DFT results

Co2Al5 (P6_3/mmc) by BLYP → ΔH_f -0.48 eV atom⁻¹; vs lab value: formation enthalpy = -0.434 eV/atom (298 K)
pyrite-type nickel disulfide (Pa-3) by OFR2 → ΔH_f -0.36 eV atom⁻¹; vs lab value: formation enthalpy = -125 kJ/mol
Sc5Si3 (P63/mcm) by vdW-DF3-opt2 → ΔH_f -0.80 eV atom⁻¹; vs lab value: formation enthalpy = -719.1 kJ/mol, or -0.9316 eV/atom (solute-solvent drop calorimetry at 1473 K)
pyrite-type SiAs2 (Pa-3) by HSE06 → ΔH_f 0.03 eV atom⁻¹; vs lab value: SiAs2 (Pbam): formation enthalpy = -11.1 kJ/mol, or -0.03835 eV/atom (298 K, direct synthesis drop calorimetry)
beta-NbPt3 by HSE06 → ΔH_f -0.81 eV atom⁻¹
BaGa4Se7 (Pc) by RPBE → ΔH_f -0.85 eV atom⁻¹
grossite (CA2) by revTPSS → ΔH_f -3.07 eV atom⁻¹; vs lab value: formation enthalpy = -4004 kJ/mol, or -3.458 eV/atom (298 K)
Ni2P (dinickel phosphide) (P-62m) by PBE0 → ΔH_f -0.55 eV atom⁻¹; vs lab value: formation enthalpy = -44 kcal/mol (298 K)
α-dibismuth trimolybdenum dodecaoxide by optB88-vdW → ΔH_f -1.99 eV atom⁻¹
Heusler-type trimanganese silicide by LDA → ΔH_f -0.30 eV atom⁻¹; vs lab value: formation enthalpy = -137 kJ/mol (298 K)
rock-salt lead(II) selenide by revPBE → ΔH_f -0.54 eV atom⁻¹; vs lab value: formation enthalpy = -102.9 kJ/mol (298 K)
cubic perovskite barium iridate by RPBE → ΔH_f -1.28 eV atom⁻¹
Heusler Pd2ZrSn by PBE → ΔH_f -0.73 eV atom⁻¹
B2 YCu by PBE+D3 → ΔH_f -0.21 eV atom⁻¹; vs lab value: formation enthalpy = -39 kJ/mol, or -0.2 eV/atom
rutile nickel difluoride (P4_2/mnm) by optB86b-vdW → ΔH_f -1.78 eV atom⁻¹; vs lab value: formation enthalpy = -651.5 kJ/mol (298 K)
Cr2GeC MAX phase (P63/mmc) by vdW-DF-cx → ΔH_f -0.16 eV atom⁻¹
cesium silver indium chloride double perovskite by rev-vdW-DF2 → ΔH_f -1.56 eV atom⁻¹
vuorelainenite (MnV2O4) by optB86b-vdW → ΔH_f -2.19 eV atom⁻¹
BaH2 (barium hydride) (Pnma) by PET-OMATPES (a learned potential that was trained on r2SCAN), at its own relaxed structure and not DFT's → ΔH_f -0.68 eV atom⁻¹; vs lab value: formation enthalpy = -179 kJ/mol (at 298 K, by solution calorimetry)
Rb2CuCl4 (rubidium tetrachlorocuprate) (Cmce) by BLYP → ΔH_f -1.43 eV atom⁻¹
1T-titanium diselenide by AM05 → ΔH_f -1.12 eV atom⁻¹
orthorhombic platinum silicide (Pnma) by LDA → ΔH_f -0.74 eV atom⁻¹; vs lab value: formation enthalpy = -120 kJ/mol (298.15 K)
YGa2 (P6/mmm) by r2SCAN+D3 → ΔH_f -0.80 eV atom⁻¹; vs lab value: formation enthalpy = -204 kJ/mol (give or take 0.024, by direct synthesis calorimetry)
MoPt2-type VPt2 (Immm) by r2SCAN-L → ΔH_f -0.54 eV atom⁻¹; vs lab value: formation enthalpy = -111.6 kJ/mol (direct synthesis calorimetry at 1473 K)
BaHgS2 (Pmc2_1) by r2SCANh → ΔH_f -1.42 eV atom⁻¹
cubic Laves phase ZrMo2 by r2SCANh → ΔH_f -0.13 eV atom⁻¹; vs lab value: formation enthalpy = -17.4 kJ/mol (powder, high-temperature direct synthesis calorimetry)
Nd4InSbS9 (P4_32_12) by r2SCANh → ΔH_f -1.84 eV atom⁻¹
D022 TaPd3 (I4/mmm) by rev-vdW-DF2 → ΔH_f -0.50 eV atom⁻¹; vs lab value: formation enthalpy = -144.4 kJ/mol (direct synthesis calorimetry at 1473 K)
tetragonal sodium thiophosphate by r2SCANh → ΔH_f -1.07 eV atom⁻¹
hexagonal La2O2S (P-3m1) by r2SCAN+D4 → ΔH_f -3.51 eV atom⁻¹; vs lab value: formation enthalpy = -1724 kJ/mol (powder, average of compiled experimental values)
rock-salt vanadium mononitride (Fm-3m) by r2SCAN → ΔH_f -1.19 eV atom⁻¹; vs lab value: formation enthalpy = -220 kJ/mol
cubic strontium titanium oxide (Pm-3m) by BEEF-vdW, with its ensemble's spread → ΔH_f -3.19 eV atom⁻¹; vs lab value: formation enthalpy = -1672.4 kJ/mol (298 K)